Formula; Space group; System; experiment; Method; Remark; Result
manganese bromide; C2/m, No. 12; at 3 GPa; MnBr2 (CdI2 type, P-3m1) at ambient pressure: ordered moment 5 μB (for Mn); WC; -; maximum local spin moment 4.243 μB
LiSbTe2; C2; -; -; DFT (LDA); -; formation energy from the elements -0.43 eV/atom
B1 lead(II) selenide; -; -1.6% uniaxial strain along [110]; unstrained PbSe (Fm-3m): volume 28.71 Å³/atom (diffraction); PET-MAD-S 1.6 (machine-learned potential); -; mean atomic volume 29.5 Å^3/atom
intermetallic Ru3Ir; Pmm2, No. 25; -; -; vdW-DF2; -; formation energy from the elements -0.03 eV/atom
ordered W0.25Mo0.75S2; Pmm2, No. 25; +3% biaxial strain in the (010) plane, other dimensions held; -; HSE06@PBE; -; theoretical band-gap energy 0.92 eV
ordered In0.25Al0.75P0.5As0.5; Pmm2, No. 25; -; -; DFT-PBEsol; -; "a-axis lattice constant 4.004 Å; length of lattice vector b 4.016 Å; c-axis length 11.35 Å; density 3.707 g cm⁻³; mean nearest-neighbour (NN) spacing 2.425 Å"
K2CaC2O6; R-3m; -1.5% biaxial strain in the (0001) plane, other dimensions held; -; SCAN; -; "energy difference ΔE with respect to the unstrained lattice 3.877 meV atom⁻¹; direction-averaged in-plane stress σ_ip (positive for tension) -2.877 GPa"
rubidium zirconium selenide Rb4ZrSe4; P-43m, No. 215; +2% biaxial strain in the (110) plane; -; DFT-PBEsol; doubtful; m_h* (harmonic average over directions) 3.685 m_0
KInP2S7; C2, No. 5; -2.25% biaxial strain in the (001) plane; -; DFT-PBE; -; theoretical smallest direct gap 2.024 eV
zinc selenite; Pbca, No. 61; +0.75% uniaxial strain along [100]; -; DFT-PBEsol; -; "m_h* (harmonic average over directions) 2.646 m_0; energy difference ΔE with respect to the unstrained lattice 0.102 meV atom⁻¹; uniaxial tensile stress (negative in compression) 0.537 GPa"
indium gallium aluminum arsenide InGaAlAs3; Pmm2, No. 25; -; -; DFT-HSE06; -; theoretical smallest direct gap 1.276 eV
ordered Hf0.75Ti0.25O2; Amm2, No. 38; on the lattice of Hf3ZrO8; -; GLLB-SC; -; theoretical band-gap energy 4.62 eV
hafnium tantalum niobium nitride HfTa2Nb2N5; I4mm, No. 107; +1.6% biaxial strain in the (001) plane, other dimensions held; -; DFT-PBEsol; -; "mean nearest-neighbour (NN) spacing 2.196 Å; min. Nb–1NN distance 2.203 Å; first-shell Nb bond distance (max.) 2.366 Å"
pyrolusite (manganese dioxide); -; -0.5% biaxial strain in the (100) plane; unstrained MnO2 (P42/mnm): volume 9.21 Å³/atom (diffraction); DFT-PBEsol; -; mean atomic volume 9.1 Å^3/atom
Rb2Te; P63/mmc; at 1.5 GPa; -; DFT (LDA); -; m_h* (harmonic average over directions) 0.392 m_0
Ag2TiCrO4; Imma; -; -; PBE+U; -; maximum local spin moment 3.750 μB